* triclinic C7H11N3O2S (space group P-1): r2SCAN bandgap (r2SCAN, SOC not included) 3.43 eV
* monoclinic AgBi3O6 (space group P2/m): r2SCAN bandgap (r2SCAN, SOC not included) 0.79 eV
* C12H13N3 (space group P-1): r2SCAN bandgap (r2SCAN, SOC not included) 2.56 eV
* triclinic CdICl2 (space group P-1): r2SCAN bandgap (r2SCAN, SOC not included) 0.81 eV
* CaBi2O5 (space group P21/c): r2SCAN bandgap (r2SCAN, SOC not included) 1.35 eV
* rhombohedral YAlS3 (space group R-3): r2SCAN bandgap (r2SCAN, SOC not included) 2.43 eV
* NbO2F (space group Ima2): r2SCAN bandgap (r2SCAN, SOC not included) 2.73 eV [experimental value: NbO2F (alloy, Pm-3m): band gap 3.2 eV]
* AgTe3I (space group Pmna): r2SCAN bandgap (r2SCAN, SOC not included) 1.12 eV
* triclinic C9H14N2O2S (space group P-1): r2SCAN bandgap (r2SCAN, SOC not included) 2.82 eV
* monoclinic Ca2YVO6 (space group P2_1/c): r2SCAN bandgap (r2SCAN, SOC not included) 2.09 eV
* orthorhombic FrCeCl5 (space group Immm): r2SCAN bandgap (r2SCAN, SOC not included) 1.69 eV
* triclinic C10H14Cl2N4OZn (space group P-1): r2SCAN bandgap (r2SCAN, SOC not included) 3.83 eV
* K3Ag3Bi2 (space group R-3m): r2SCAN bandgap (r2SCAN, SOC not included) 1.26 eV
* triclinic C6H18N4O7S2 (space group P-1): r2SCAN bandgap (r2SCAN, SOC not included) 3.96 eV
* monoclinic C32H20Co2N2O8 (space group C2/m): r2SCAN bandgap (r2SCAN, SOC not included) 1.58 eV
* orthorhombic RbHgICl2 (space group Pmmn): r2SCAN bandgap (r2SCAN, SOC not included) 2.65 eV